DFT results

Compound, Space group, Case, Functional, Remark, Result, observed
MoSSe, P-3m1, -, vdW-DF-cx, -, cell volume per atom 19.0 Å3/atom, -
ordered Sn0.125Ge0.125Si0.75, P-42m, uniaxially strained by +0.75% along [110], PW91, -, E_strain 0.511 meV atom⁻¹; σ_uniaxial (tensile > 0) 0.986 GPa, -
Cu2CdTiS4, I-42m, -2.25% equibiaxial strain in (110), DFT (PBE), -, lowest zone-center optical phonon frequency (negative if imaginary) 54.67 cm-1, -
monoclinic nickel tungsten oxide, -, uniaxially strained by +3% along [100], r2SCAN meta-GGA, not the ground state; without LO-TO splitting, maximum zone-center phonon frequency (no LO-TO splitting) 865 cm-1, "unstrained NiWO4 (P2/c): highest zone-centre phonon 887 cm⁻¹ (powder, Raman scattering)"
ordered Sn0.75Si0.25O2, Cmmm, at 15 GPa, AM05, -, conduction-band effective mass 0.25 m_0, -
Mg8S4Se3Te, P3m1, +0.75% equibiaxial strain in (0001), PET-OMat-S+D3(BJ) (machine-learned potential), -, cell volume per atom 25.0 Å3/atom, -
lithium metatantalate, Cmcm, -, r2SCAN+rVV10, -, cell volume per atom 13.8 Å3/atom, "LiTaO3 (R3c): volume 10.57 Å³/atom (293 K, diffraction)"
BaCaSn2O6, P4/mmm, -, AM05, doubtful, reciprocal of the direction-averaged inverse hole effective mass 1.708 m_0, -
Al3Sn, I4/mmm, -, PET-OMat-S (machine-learned potential), -, lowest zone-center optical phonon frequency (negative if imaginary) 78.77 cm-1, -
Nb2WRuO8, Cmm2, -, DFT (PBE), -, E_f -2.13 eV per atom, -
ordered Sr0.25Ca0.75O, C2/m, -, MACE-MPA-0 (machine-learned potential), -, cell volume per atom 15.0 Å3/atom, -
GeSc2Se2Te2, Pmm2, +0.75% biaxial strain in the (010) plane, DFT (PBE), -, unit-cell parameter a 5.706 Å; cell parameter along the b axis 5.726 Å; unit-cell edge length c 11.62 Å; crystallographic density Dx 5.038 g cm⁻³; average nearest-neighbor distance 2.763 Å; d_min(Te–first shell) 2.817 Å, -
Li2Pt, P6/mmm, -, WC, -, electronic density of states near the Fermi level (within about 0.2 eV) 0.229 states/eV per atom; Fermi velocity averaged over the Fermi surface 8.187 10⁵ m/s; isotropically averaged Drude plasma energy 5.868 eV; ωp (basal plane) 3.897 eV; Drude plasma energy ħω_p along the c axis 8.541 eV; direction-averaged ρλ 13.15 10⁻¹⁶ Ω m², -
PtNi3Al4, Pm, +1% uniaxial strain along [010], DFT (PBE), -, calculated energy band gap 0.00 eV, -
rock-salt LaSb, Fm-3m, -, revPBE, -, electronic density of states near the Fermi level (within about 0.2 eV) 0.135 states/eV per atom, -
SrZnSi3, I4mm, -, LDA+SOC, -, electronic density of states near the Fermi level (within about 0.2 eV) 0.320 states/eV per atom, -